Comparing methods with experiment: volume

C12H6Br4 (C2/c)
- calculated, r²SCAN+rVV10: 14.1 Å³/atom
- lab: 14.44 Å³/atom (110 K, diffraction)

SiI4 (Pa-3)
- calculated, HSE: 54.51 Å³/atom
- calculated, PBE0: 54.65 Å³/atom
- calculated, GGA-PBEsol: 42.33 Å³/atom
- calculated, GGA-PBE: 56.46 Å³/atom
- calculated, DFT-LDA: 37.55 Å³/atom
- lab: 42.98 Å³/atom (diffraction)

C4H14Cl2N2Pd (P21/c)
- calculated, r²SCAN+rVV10: 9.7 Å³/atom
- lab: 10.42 Å³/atom (293 K, diffraction)

(NH4)2Ni(SO4)2·6H2O (P21/c)
- calculated, r²SCAN+U+rVV10: 8.35 Å³/atom
- lab: 8.77 Å³/atom (diffraction)
- lab: 8.78 Å³/atom (298 K, diffraction)